DFT results

compound & space group & functional & remark & result & expt. \\
\hline
HoNiSb & F$\bar{4}$3m & rVV10 & - & lattice constant a 6.380 Å & a = 6.262 Å (diffraction) \\
orthorhombic Ag$_{8}$SiS$_{6}$ & - & optB86b-vdW & it relaxed far from the starting structure & lattice constant a 15.010 Å; lattice parameter b 7.407 Å; lattice parameter c 10.516 Å & a = 15.024, b = 7.428, c = 10.533 Å (diffraction, on the paper's own axes) \\
half-Heusler TiNiSb & - & BEEF-vdW & - & lattice constant a 5.975 Å & a = 5.878 Å (diffraction) \\
ScAg$_{2}$ & I4/mmm & r²SCAN+D3 & - & lattice constant a 3.505 Å; lattice parameter c 8.857 Å & a = 3.519, c = 8.992 Å (MoSi2 type) \\
AuIn2 & Fm-3m & PBE+D3 & - & lattice constant a 6.585 Å & a = 6.51 Å (CaF2 type) \\
A15 V$_{3}$Ir & - & rVV10 & - & lattice constant a 4.810 Å & a = 4.788 Å (A15) \\
PrLuSe$_{3}$ & Cmcm & r²SCAN & - & lattice constant a 4.036 Å; lattice parameter b 13.111 Å; lattice parameter c 9.964 Å & a = 4.005, b = 12.996, c = 9.865 Å (single crystal, 193 K, single-crystal X-ray diffraction, on the paper's own axes) \\
B2 PdIn & - & AM05 & - & lattice constant a 3.243 Å & a = 3.25 Å (B2) \\
Ru3Sn7 & Im-3m & optB88-vdW & - & lattice constant a 9.480 Å & a = 9.351 Å (Ir3Sn7 type (D8f)) \\
β-FeSi$_{2}$ & - & GGA-PBE & - & lattice constant a 9.873 Å; lattice parameter b 7.770 Å; lattice parameter c 7.817 Å & a = 9.877, b = 7.8, c = 7.832 Å (300 K, neutron powder diffraction, on the paper's own axes) \\
Tl$_{2}$Hg$_{3}$Te$_{4}$ & C2/c & GGA-PBEsol & - & lattice constant a 12.598 Å; lattice parameter b 7.430 Å; lattice parameter c 13.607 Å; angle β between lattice vectors a and c 118.31 ° & - \\
NaBO$_{2}$ & R$\bar{3}$c & optB88-vdW & - & lattice constant a 11.927 Å; lattice parameter c 6.339 Å & a = 11.93, c = 6.46 Å \\